First-principles data

Q: What does DFT-PBEsol give for tetragonal Mn2Mo in No. 139?
A: The electronic DOS in a window of about ±0.2 eV centered on the Fermi energy is 1.848 states/eV per atom, the mean Fermi speed is 2.166 10⁵ m/s, the spin polarisation of the electronic states near the Fermi level is 67.28 % and the max. atomic spin moment ms is 1.301 μB.

Task: estimate the DFT-PBEsol result for trigonal TiTaHfRu3 in No. 156.
Answer: electronic DOS in a window of about ±0.2 eV centered on the Fermi energy 0.636 states/eV per atom, arithmetic mean of the Voigt and Reuss shear moduli 95.36 GPa, E_Hill 252.5 GPa, elastic tensor component C11 363.7 GPa, elastic tensor component C12 173.3 GPa and elastic tensor component C13 180.3 GPa

Q: What does DFT-PBEsol give for rhombohedral Ga4AlN3Sb2 in No. 160 (remark: doubtful)?
A: The electronic DOS in a window of about ±0.2 eV centered on the Fermi energy is 0.203 states/eV per atom.

Q: What does DFT-PBEsol give for trigonal RhPd in No. 156?
A: The electronic DOS in a window of about ±0.2 eV centered on the Fermi energy is 1.708 states/eV per atom, the mean Fermi speed is 2.780 10⁵ m/s, the intraband plasma frequency ωp (isotropic average) is 6.065 eV, the ħω_p,ab is 6.526 eV, the intraband plasma frequency ωp (E ∥ c) is 5.018 eV and the product of resistivity and electron mean free path, averaged over directions is 5.733 10⁻¹⁶ Ω m².

Q: What does AM05 give for Cu2Ga3 in P-3m1 (+2.25% uniaxial strain along [0001])?
A: The electronic DOS in a window of about ±0.2 eV centered on the Fermi energy is 0.357 states/eV per atom, the strain energy is 2.917 meV per atom and the uniaxial stress σ (positive in tension) is 2.322 GPa.

Q: What does r²SCAN+rVV10 give for tetragonal BaMnGe in No. 129 (-3% biaxial strain parallel to (100))?
A: The electronic DOS in a window of about ±0.2 eV centered on the Fermi energy is 0.589 states/eV per atom, the spin polarisation of the electronic states near the Fermi level is -3.93 %, the max. atomic spin moment ms is 4.069 μB, the strain energy is 9.962 meV per atom and the ⟨σ∥⟩ (tension positive) is -1.761 GPa.
Experiment gives unstrained BaMnGe (P4/nmm) an ordered moment of 3.7 μB (powder, for Mn, neutron diffraction).

Task: estimate the r²SCAN+D3(BJ)-ATM result for tetragonal CaAuHg3 in No. 107 (in the unit cell of CaAuZn3).
Answer: electronic DOS in a window of about ±0.2 eV centered on the Fermi energy 0.379 states/eV per atom

Task: estimate the r²SCAN+rVV10 result for cubic ReRhCoSi in No. 216.
Answer: electronic DOS in a window of about ±0.2 eV centered on the Fermi energy 0.644 states/eV per atom, mean Fermi speed 3.431 10⁵ m/s, spin polarisation of the electronic states near the Fermi level -16.88 % and max. atomic spin moment ms 1.907 μB

Q: What does DFT-PBEsol give for tetragonal LaAu2Cd2 in No. 139?
A: The electronic DOS in a window of about ±0.2 eV centered on the Fermi energy is 0.513 states/eV per atom, the intraband plasma frequency ωp (isotropic average) is 5.676 eV, the ħω_p,ab is 5.927 eV, the intraband plasma frequency ωp (E ∥ c) is 5.138 eV, the product of resistivity and electron mean free path, averaged over directions is 11.73 10⁻¹⁶ Ω m² and the ρλ perpendicular to the c-axis is 10.98 10⁻¹⁶ Ω m².

Q: What does DFT-r2SCAN give for monoclinic Ca2HfVSb4 in No. 10 (in the unit cell of Ca2HfZrSb4)?
A: The electronic DOS in a window of about ±0.2 eV centered on the Fermi energy is 0.474 states/eV per atom, the spin polarisation of the electronic states near the Fermi level is 48.69 % and the max. atomic spin moment ms is 2.238 μB.

Task: estimate the HISS+SOC result for trigonal Sc3GeTe2 in No. 164 (in the unit cell of Y3GeTe2).
Answer: electronic DOS in a window of about ±0.2 eV centered on the Fermi energy 0.451 states/eV per atom

Task: estimate the DFT-r2SCAN result for orthorhombic Ni3S in No. 63 (+4.5% (001) biaxial strain, out-of-plane dimension fixed).
Answer: electronic DOS in a window of about ±0.2 eV centered on the Fermi energy 1.053 states/eV per atom, strain energy 60.33 meV per atom and ⟨σ∥⟩ (tension positive) 16.15 GPa

Task: estimate the optPBE-vdW result for L10 NiFe in No. 123 (uniaxial strain ∥ [100]: +3%, transverse dimensions constant).
Answer: electronic DOS in a window of about ±0.2 eV centered on the Fermi energy 0.688 states/eV per atom, mean Fermi speed 4.259 10⁵ m/s, spin polarisation of the electronic states near the Fermi level -52.51 %, max. atomic spin moment ms 2.662 μB and uniaxial stress σ (positive in tension) 9.360 GPa
As measured, unstrained Fe0.5Ni0.5 (alloy, Fm-3m) has an ordered moment of 2.6 μB (for Fe, neutron diffraction and magnetometry).

Task: estimate the DFT (LDA) result for trigonal ordered Ge0.5SiSn0.5C in No. 156 (shear strain of +3.6% between the [1-100] and [11-20] directions).
Answer: electronic DOS in a window of about ±0.2 eV centered on the Fermi energy 0.143 states/eV per atom

Q: What does rVV10 give for rhombohedral GaSb3STe5 in No. 160 (pressurized to 1 GPa)?
A: The electronic DOS in a window of about ±0.2 eV centered on the Fermi energy is 0.159 states/eV per atom.

Q: What does DFT (LDA) give for rhombohedral ordered Al0.4In0.6P0.8Sb0.2 in No. 160?
A: The electronic DOS in a window of about ±0.2 eV centered on the Fermi energy is 0.077 states/eV per atom.

Q: What does LAK give for Cu2ZrBi2 in P-3m1?
A: The electronic DOS in a window of about ±0.2 eV centered on the Fermi energy is 0.363 states/eV per atom.

Task: estimate the WC result for trigonal ordered W1.5Mo0.5CSi in No. 156.
Answer: electronic DOS in a window of about ±0.2 eV centered on the Fermi energy 0.533 states/eV per atom

Task: estimate the DFT-HSE06 result for tetragonal LaSc5Al4 in No. 123.
Answer: electronic DOS in a window of about ±0.2 eV centered on the Fermi energy 0.432 states/eV per atom

Task: estimate the DFT-r2SCAN result for monoclinic CrW2 in No. 12.
Answer: electronic DOS in a window of about ±0.2 eV centered on the Fermi energy 0.512 states/eV per atom

Q: What does HISS give for cubic AgLaYAl in No. 216?
A: The electronic DOS in a window of about ±0.2 eV centered on the Fermi energy is 0.598 states/eV per atom, the mean Fermi speed is 3.266 10⁵ m/s, the arithmetic mean of the Voigt and Reuss shear moduli is 30.87 GPa, the E_Hill is 79.00 GPa, the elastic tensor component C11 is 88.99 GPa and the elastic tensor component C12 is 45.03 GPa.

Task: estimate the DFT-r2SCAN result for hexagonal PbGe in No. 186.
Answer: electronic DOS in a window of about ±0.2 eV centered on the Fermi energy 0.097 states/eV per atom

Task: estimate the DFT-r2SCAN result for rhombohedral InB3P3Sb in No. 160.
Answer: electronic DOS in a window of about ±0.2 eV centered on the Fermi energy 0.115 states/eV per atom

Q: What does DFT-HSE06 give for tetragonal NbRh2Al3 in No. 123 (+2% (001) biaxial strain, out-of-plane dimension fixed)?
A: The electronic DOS in a window of about ±0.2 eV centered on the Fermi energy is 0.344 states/eV per atom, the strain energy is 15.31 meV per atom and the ⟨σ∥⟩ (tension positive) is 8.206 GPa.